## ScInGaN<sub>3</sub> [P3m1], neutral vacant Ga site (Vac<sub>Ga</sub>) (site 2 of 2), supercell size: 36 atoms
r2SCAN results
mean radial displacement of the defect's first coordination shell (positive outward): 0.546 Å
largest displacement magnitude among host-lattice atoms: 0.658 Å

## IrPtSi<sub>4</sub> [Fddd], Sb on the Si site (Sb<sub>Si</sub>), 1/16 substitution
PBEsol results
average DOS within approximately ±0.4 eV of the Fermi level: 0.206 states/eV per atom

## InGaAl4SbAs5 [Cm]
PBEsol results
m<sub>h</sub>* (harmonic average over directions): 0.142 m0
excess enthalpy over a mechanical mixture of Cm InGaAl<sub>4</sub>Sb<sub>6</sub> and Cm InGaAl<sub>4</sub>As<sub>6</sub>: 27.00 meV/atom

## CdAl<sub>4</sub>As<sub>2</sub>P<sub>2</sub>S [Pm]
r2SCAN results
strong optical absorption onset E<sub>onset</sub> at 10 μm⁻¹: 3.412 eV
reflectivity R(λ = 589 nm): 24.95 %
optical constant n at 589 nm: 2.996
589 nm extinction coefficient: 0.001
optical constant n at 193 nm: 1.689
193 nm extinction coefficient: 2.561

## La<sub>6</sub>AlSb<sub>2</sub>, (10-10) surface slab, roughly 7 angstroms thick, using the ordered phase's crystallographic axes
PBEsol results
unit cell dimension a: 4.457 Å
b-axis lattice constant: 8.487 Å
nearest-neighbor distance averaged over all atoms: 3.142 Å
thickness t measured between outermost atomic centres: 5.745 Å

## B27 titanium monosilicide, Ag on the Ti site (Ag<sub>Ti</sub>), 1/16 substitution
HSE06 results
substitution energy: 3.68 eV

## FeCoPt<sub>2</sub> [I4/mmm]
PBEsol results
net magnetization: 1.37 Bohr magnetons per atom

## NbPdSi [Pnma], (010) facet, film thickness 3.7 Å
r2SCAN+D3(BJ)-ATM results
workfunction: 4.38 eV

## Zr<sub>3</sub>Co<sub>2</sub>PdAl<sub>3</sub> [P-62m], (10-10) facet, film thickness 18.0 Å
LDA results
workfunction: 4.00 eV

## Sc<sub>4</sub>Sb<sub>3</sub>Te [Cmmm], Y on the Sc site (Y<sub>Sc</sub>) (next to 5 Sb and 1 Te), 1/16 substitution
PET-OMat-S (machine-learned potential) results
substitution energy: -0.37 eV

## CaCo<sub>4</sub>Sn<sub>6</sub>, (001) surface slab, film thickness ~9 Å, plane indexed on the ordered lattice, Pb replacing the outermost Sn atoms
HSE06 results
remark: doubtful: this k-mesh is coarse for a metal
workfunction: 4.22 eV

## B20 ruthenium monosilicide, Ni on the Si site (Ni<sub>Si</sub>), 1/16 substitution
HSE06 results
remark: doubtful: the moment doesn't fit the electron count, so bands are partly filled on this k-mesh
computed largest E<sub>g</sub> near the Fermi energy: 0.296 eV
computed electronic gap between occupied and empty levels: 0.000 eV
total spin magnetic moment of the cell: 1 μ_B
maximum atom-resolved spin moment: 1.234 μ_B
observed: undoped RuSi (P213): band gap = 0.26 eV (electrical transport)

## Y<sub>4</sub>OsBr<sub>4</sub> [C2/c], Co on the Os site (Co<sub>Os</sub>), 1/4 substitution
r2SCAN+rVV10 results
remark: doubtful: it includes the strain energy of another functional's geometry
substitution energy: 1.35 eV

## La<sub>2</sub>VPt<sub>3</sub>Si<sub>4</sub> [P-4m2], Zn on the Si site (Zn<sub>Si</sub>) (site 2 of 3), 1/16 substitution
PBEsol results
substitution energy: 0.83 eV

## IrRhNi<sub>2</sub> [I-4m2], (100) facet, film thickness 7.2 Å
PBEsol results
computed energy gap: 0.00 eV

## Mn<sub>3</sub>Cr<sub>3</sub>Fe<sub>5</sub>Si<sub>5</sub> [R3m]
r2SCAN results
remark: doubtful
E<sub>form</sub>: -0.21 eV per atom

## GaB4As5 [Imm2], (100) surface, 6.9 Å film
HSE06 results
remark: doubtful: it includes the strain energy of another functional's geometry
γ<sub>surf</sub>: 1.12 J/m²

## Y<sub>2</sub>VIr<sub>3</sub> [R-3m], neutral vacant vanadium site (Va<sub>V</sub>), supercell size: 24 atoms
r2SCAN+SOC results
average DOS within approximately ±0.4 eV of the Fermi level: 0.564 states/eV per atom

## Mg<sub>3</sub>CdZn<sub>2</sub>Te<sub>6</sub> [P1], S on the Te site (S<sub>Te</sub>) (site 5 of 6), 1/24 substitution
r2SCAN+D4 results
computed largest E<sub>g</sub> near the Fermi energy: 2.039 eV
computed electronic gap between occupied and empty levels: 2.039 eV

## Ta3Mo2 [R-3m], neutral Ta vacancy (next to 6 Mo and 8 Ta), 35-atom cell
r2SCAN results
average DOS within approximately ±0.4 eV of the Fermi level: 0.822 states/eV per atom

## IrSnSe<sub>4</sub> [C2/m]
r2SCAN+D3(BJ)-ATM results
atomic volume: 23.3 Å^3/atom

## Sr<sub>2</sub>Ni<sub>3</sub>RuGe<sub>4</sub> [C222]
PBEsol results
remark: doubtful: it relaxed to a cell whose proportions differ from the given one's by over 8%
atomic volume: 17.6 Å^3/atom

## Fe<sub>6</sub>Co<sub>2</sub>N, (101) surface slab, film thickness ~8 Å, plane indexed on the ordered lattice, Mn replacing the outermost Co atoms
HSE06 results
computed energy gap: 0.00 eV

## IrPtTe6 [R-3]
r2SCAN results
unit cell dimension a: 6.607 Å
unit-cell parameter c: 16.29 Å

## MgSc<sub>2</sub>Zn [P4mm], Al on the Zn site (Al<sub>Zn</sub>), 1/8 substitution
r2SCAN results
substitution energy: -0.08 eV

## ScHOSe [P2<sub>1</sub>/m]
r2SCAN results
electron effective mass: 1.24 m0

## NbRh [Pmma], Pt on the Rh site (Pt<sub>Rh</sub>) (site 2 of 2), 1/12 substitution
r2SCAN results
unit cell dimension a: 13.70 Å
b-axis lattice constant: 2.835 Å
unit-cell parameter c: 4.845 Å
per-atom volume change ΔV/V<sub>0</sub>: 0.247 %

## Hf<sub>4</sub>Zr<sub>3</sub>Ti [Pmn2<sub>1</sub>], Sc on the Zr site (Sc<sub>Zr</sub>) (site 1 of 2), 1/12 substitution
HSE06 results
substitution energy: -0.13 eV

## Y<sub>3</sub>Pd<sub>12</sub>In [P4/mmm], neutral vacant Y site (Vac<sub>Y</sub>) (site 1 of 2), pure-element reservoirs, 32-atom supercell
PBEsol results
E<sub>form</sub>: 5.54 eV

## YCu2P2 [P4/nmm]
PBEsol results
atomic volume: 15.2 Å^3/atom

## Au<sub>4</sub>Cu<sub>2</sub>Zn<sub>3</sub> [C2/m], (001) facet, film thickness 17.7 Å
r2SCAN+SOC results
average DOS within approximately ±0.2 eV of the Fermi level: 0.279 states/eV per atom

## Sr4SbP2 [I-42d], neutral Sb-on-P antisite, 28-atom cell, from the pure elements
HSE06 results
remark: doubtful: it includes the strain energy of another functional's geometry
E<sub>form</sub>: -0.15 eV